Compound	Symmetry	System	lab value	Theory	Remark	Result
Mg2CdHg4Se7 (magnesium cadmium mercury selenide)	R3m, no. 160	-	-	DFT (PBEsol)	-	E_f -0.5 eV/atom
BaSrGeSe4	Pm, no. 6	-	-	DFT (LDA)	doubtful: it includes the strain energy of another functional's geometry	E_f -1.3 eV/atom
intermetallic Mo2IrRh	P4/mmm, no. 123	(001) biaxial strain, ε_∥ = +2.4%, ε_⊥ = 0	-	DFT (r2SCAN)	-	average nearest-neighbor distance 2.779 Å; shortest bond length from Mo to its first coordination sphere 2.779 Å; longest Mo–neighbour distance in the first coordination sphere 2.807 Å
Na3AgAu2F6 (sodium silver gold fluoride)	C2/m, no. 12	-	-	DFT (PBEsol)	-	mass per unit volume 6.354 g cm⁻³; average nearest-neighbor distance 2.073 Å; cell parameter a 5.638 Å; unit-cell edge length b 9.733 Å; c-axis length 6.787 Å; conventional-cell β 106.1 deg
orthorhombic NiGe	Pnma, no. 62	-0.8% (010) biaxial strain	-	MACE-MPA-0 (machine-learned potential)	without LO-TO splitting	highest phonon wavenumber at q = 0 (without LO–TO splitting) 254 cm-1
intermetallic Hf2PdAg3	P4mm, no. 99	-	-	r2SCAN+D3(BJ)+SOC	-	V/N 18 Å3/atom
Cs2Au6Se3S	Cm	-	-	DFT (r2SCAN)	-	orientationally averaged effective hole mass (harmonic average) 0.579 m_0; Hill-averaged shear modulus G_H 5.05 GPa; polycrystalline Young's modulus (Hill) 13.34 GPa; isotropic Poisson ratio (VRH) 0.321; polycrystalline P-wave velocity 1.585 km s⁻¹
intermetallic HfAuGa	F-43m, no. 216	-	-	DD-PBE0	-	calculated minimum direct energy gap 1.093 eV
ordered MgBiAs0.5P0.5	C2, no. 5	-	-	TPSS	-	E_f -0.2 eV/atom
Zn2PbO4 (zinc lead oxide)	Fd-3m, no. 227	-	-	hybrid DFT (HSE06)	-	calculated minimum direct energy gap 1.079 eV; Hill-averaged shear modulus G_H 45.21 GPa; polycrystalline Young's modulus (Hill) 123.7 GPa; elastic stiffness coefficient c11 182.8 GPa; elastic stiffness coefficient c12 142.4 GPa; elastic stiffness coefficient c44 76.96 GPa
CsLiHfBr4Cl2	C2	-	-	DFT (r2SCAN)	doubtful	orientationally averaged effective hole mass (harmonic average) 5.957 m_0
intermetallic MnFe5	F-43m, no. 216	at a pressure of 5 GPa	-	HISS	-	V/N 13 Å3/atom
Ge5SSe2Te2	R3m	-	-	DFT (r2SCAN)	-	cell parameter a 4.004 Å; c-axis length 53.64 Å; mass per unit volume 5.406 g cm⁻³; average nearest-neighbor distance 2.681 Å; shortest bond length from Te to its first coordination sphere 2.768 Å; longest Te–neighbour distance in the first coordination sphere 3.293 Å
HfSiO4	I41/amd, no. 141	-1.5% (001) biaxial strain	-	hybrid DFT (HSE06)	-	calculated minimum direct energy gap 7.757 eV
intermetallic TaPd6Zn	P4/mmm, no. 123	-	-	hybrid DFT (HSE06)	-	electronic DOS in a window of about ±0.2 eV centered on the Fermi energy 0.213 states/eV per atom
Na2LiTaO4	Cm	-	-	v2-sregTM	doubtful	orientationally averaged effective hole mass (harmonic average) 1.713 m_0
intermetallic TaNi3	Fmmm, no. 69	-	TaNi3 (Pmmn): volume 12.34 Å³/atom (diffraction)	DFT (LDA)	-	V/N 12 Å3/atom
ordered In0.5Ga0.5Al2N2P	Cm, no. 8	-	-	SevenNet-l3i5 (machine-learned potential)	-	polycrystalline P-wave velocity 6.179 km s⁻¹; speed of sound (shear waves, polycrystal) 3.155 km s⁻¹; Debye temperature from elastic constants 432.2 K
Sr2BiSbO6	R-3, no. 148	-	-	hybrid DFT (HSE06)	-	calculated band gap E_g 3.4 eV
BSe	R-3m	+0.8% biaxial strain in the (0001) plane	-	DD-r2SCANH	-	calculated band gap E_g 2.8 eV
delafossite PdCoO2	-	at a pressure of 7.5 GPa	PdCoO2 (delafossite, R-3m) at ambient pressure: band gap 0 eV (metallic, no gap)	hybrid DFT (HSE06)	-	calculated band gap E_g 0.0 eV
K2ScInO4 (potassium scandium indium oxide)	P2/m, no. 10	-	-	SevenNet-0 (machine-learned potential)	-	wavenumber of the lowest-lying optical phonon at the Brillouin zone centre (negative if imaginary) 105.7 cm-1
Li4SSe	P4/mmm	-	-	PET-MAD-S 1.6 (machine-learned potential)	-	bulk elastic modulus 37 GPa
Al2S3 (aluminum sulfide)	Cm, no. 8	-	Al2S3 (wurtzite): density 2550 kg/m³	r2SCAN+D3(BJ)	-	cell parameter a 6.157 Å; unit-cell edge length b 3.556 Å; c-axis length 8.880 Å; mass per unit volume 2.565 g cm⁻³; average nearest-neighbor distance 2.268 Å; avg. NN distance (S) 2.269 Å
CuPS3	P42/mnm, no. 136	+3.6% uniaxial strain parallel to [001]	-	DFT (r2SCAN)	-	strain energy 5.008 meV per atom; uniaxial tensile stress (negative in compression) 2.214 GPa
HfCoP (hafnium cobalt phosphide)	P-62m, no. 189	lattice fixed to that of NbCoP	-	DFT (PBEsol)	-	electronic DOS in a window of about ±0.2 eV centered on the Fermi energy 0.579 states/eV per atom
Hf3FeAl4	P4/mmm	-	-	AM05	-	calculated band gap E_g 0.0 eV
InTiZnGa	Pmmm	-	-	hybrid DFT (HSE06)	-	bulk elastic modulus 101 GPa
V4ZnAlC2	P-6m2	-	-	DFT (PBEsol)	-	bulk elastic modulus 178 GPa
SnO (tin oxide)	Pmn21, no. 31	-	-	rev-vdW-DF2	doubtful: it relaxed to a cell whose proportions differ from the given one's by over 8%	wavenumber of the lowest-lying optical phonon at the Brillouin zone centre (negative if imaginary) 87.24 cm-1
TlPS2TeSe	P1, no. 1	-	-	DFT (r2SCAN)	-	mass per unit volume 4.687 g cm⁻³; average nearest-neighbor distance 2.239 Å; cell parameter a 5.967 Å; unit-cell edge length b 6.214 Å; c-axis length 6.278 Å; mean distance d_avg of the 4 nearest atoms from the Tl site 2.709 Å
thortveitite-type Y2Si2O7	-	-0.75% (100) biaxial strain	-	DFT (r2SCAN)	without LO-TO splitting	highest phonon wavenumber at q = 0 (without LO–TO splitting) 1079 cm-1